(100) RhAgTe<sub>4</sub> surface (space group P2/m, monoclinic), 10.2 Å thick layer by SevenNet-0 (machine-learned potential) => surface energy 0.09 J/m²
HfGe (space group Cmcm), (100) surface, 9.3 Å film by r2SCAN meta-GGA => work function 4.33 eV
Cd<sub>2</sub>HgZnTe<sub>4</sub> (space group P-42m, tetragonal) by r2SCAN meta-GGA => lattice constant a 6.447 Å, lattice constant c 6.452 Å
(001) HfFeGe surface (space group P4/nmm, tetragonal), 18.7 Å thick layer by r2SCAN meta-GGA => mean distance to the nearest neighbour 2.500 Å, distance between the film's outermost nuclei 15.73 Å, shortest distance between two atoms 2.416 Å
(110) Co<sub>3</sub>Cu surface (space group P4/mmm, tetragonal), 8.7 Å thick layer by DFT (PBEsol) => density of states within about 0.2 eV of the Fermi level 1.131 states/eV per atom, spin polarisation near the Fermi level -73.91 %, largest spin moment on one atom 1.846 μB
Ni<sub>3</sub>Cu<sub>4</sub> (space group C2/m, monoclinic) by BEEF-vdW (remark: doubtful: it includes the strain energy of another functional's geometry) => formation energy 0.04 eV per atom
Fe<sub>2</sub>TlSe<sub>2</sub> (space group I4/mmm, tetragonal), Zn-for-Fe substitution, 1 of 10 replaced by DFT (PBEsol) (remark: doubtful: it relaxed to a cell whose proportions differ from the given one's by over 8%) => substitution energy -0.06 eV
(001) LaVO<sub>4</sub> surface (space group I4<sub>1</sub>/a, tetragonal), 8.9 Å thick layer by HSE06 hybrid DFT => theoretical band gap 4.57 eV [lab value: bulk LaVO4 (monoclinic monazite, P21/c): band gap = 3.5 eV (powder)]